First-principles data

α-boron (R-3m, #166) (under uniaxial strain of -0.75% in the [11-20] direction) was studied in r²SCAN, where its lattice constant a equals 4.897 Å, its unit-cell parameter c equals 12.52 Å, its theoretical density equals 2.497 g cm⁻³, its average nearest-neighbor distance equals 1.718 Å, its shortest bond length from B to its first coordination sphere equals 1.666 Å and its longest B–X distance (X = first-shell neighbor) equals 2.015 Å. As measured, unstrained B (R-3m) has a = 4.918, c = 12.581 Å (diffraction). As measured, unstrained B (β-rhombohedral, R-3m) has a density of 2.35 g/cm³ (298 K, 99.5% purity). Within r²SCAN+rVV10, Ca2ICl3 (Cm, #8) is found to have a lattice constant a of 25.15 Å, a unit-cell edge length b of 4.191 Å, a unit-cell parameter c of 7.215 Å, a theoretical density of 2.751 g cm⁻³, an average nearest-neighbor distance of 2.798 Å and a conventional unit-cell parameter β of 95.77 deg. Within r²SCAN+D3(BJ), ZrS2 (zirconium disulfide) (R-3m, #166) (+1% isotropic strain within the (0001) plane) is found to have a lattice constant a of 3.711 Å, a unit-cell parameter c of 52.68 Å, a theoretical density of 3.696 g cm⁻³, an average nearest-neighbor distance of 2.571 Å, a shortest bond length from S to its first coordination sphere of 2.571 Å and a longest S–X distance (X = first-shell neighbor) of 2.571 Å. Experiment gives unstrained ZrS2 (hexagonal, P-3m1) a density of 3.82 g/cm³ (theoretical density). Within r²SCAN, intermetallic Nb5Mo (Cmmm, #65) is found to have a lattice constant a of 4.677 Å, a unit-cell edge length b of 13.79 Å, a unit-cell parameter c of 3.268 Å, a theoretical density of 8.831 g cm⁻³, an average nearest-neighbor distance of 2.795 Å and a shortest bond length from Mo to its first coordination sphere of 2.760 Å. Within HSE06, Ac2O3 (P-3m1) (at 16 GPa) is found to have a lattice constant a of 4.002 Å, a unit-cell parameter c of 5.787 Å, a theoretical density of 10.38 g cm⁻³, an average nearest-neighbor distance of 2.457 Å, a shortest bond length from O to its first coordination sphere of 2.401 Å and a longest O–X distance (X = first-shell neighbor) of 2.680 Å. In the lab, Ac2O3 (hexagonal La2O3 type, P-3m1) at ambient pressure shows a = 4.07, c = 6.29 Å (X-ray diffraction) and a density of 9.19 g/cm³ (X-ray diffraction). intermetallic LaAuSn (P63mc, #186) was studied in PBEsol, where its lattice constant a equals 4.752 Å, its unit-cell parameter c equals 7.745 Å, its theoretical density equals 9.967 g cm⁻³ and its average nearest-neighbor distance equals 2.921 Å. Experiment gives it a = 4.738, c = 7.863 Å (LiGaGe-type hexagonal, single crystal, 296 K, single-crystal XRD). Within PBEsol, intermetallic GdSc4 (I4/mmm, #139) is found to have a lattice constant a of 3.277 Å, a unit-cell parameter c of 23.07 Å, a theoretical density of 4.519 g cm⁻³ and an average nearest-neighbor distance of 3.233 Å. Y2O2Se (yttrium oxyselenide) (I4/mmm, #139) was studied in HSE06, where its lattice constant a equals 3.813 Å, its unit-cell parameter c equals 12.07 Å, its theoretical density equals 5.462 g cm⁻³, its average nearest-neighbor distance equals 2.427 Å and its average distance from Y to its 4 nearest neighbors equals 2.209 Å. Within r²SCAN+D3(BJ), Ga4Se3S (P63mc, #186) (+2.4% isotropic strain within the (0001) plane) is found to have a lattice constant a of 3.801 Å, a unit-cell parameter c of 31.45 Å, a theoretical density of 4.623 g cm⁻³, an average nearest-neighbor distance of 2.438 Å, a shortest bond length from Ga to its first coordination sphere of 2.396 Å and a longest Ga–X distance (X = first-shell neighbor) of 2.470 Å. Cd4S3Te (Amm2, #38) was studied in r²SCAN, where its lattice constant a equals 4.281 Å, its unit-cell edge length b equals 8.569 Å, its unit-cell parameter c equals 12.07 Å, its theoretical density equals 5.052 g cm⁻³ and its average nearest-neighbor distance equals 2.583 Å. Within r²SCAN, intermetallic Ru2Ni (P-3m1, #164) (+1.6% isotropic strain within the (0001) plane) is found to have a lattice constant a of 2.684 Å, a unit-cell parameter c of 6.267 Å, a theoretical density of 11.07 g cm⁻³, an average nearest-neighbor distance of 2.599 Å, a shortest bond length from Ru to its first coordination sphere of 2.596 Å and a longest Ru–X distance (X = first-shell neighbor) of 2.684 Å. Within PBEsol, intermetallic Ni2Pt2Al (C2/m, #12) is found to have a lattice constant a of 8.124 Å, a unit-cell edge length b of 3.774 Å, a unit-cell parameter c of 5.726 Å, a theoretical density of 13.79 g cm⁻³, an average nearest-neighbor distance of 2.539 Å and a conventional unit-cell parameter β of 132.9 deg.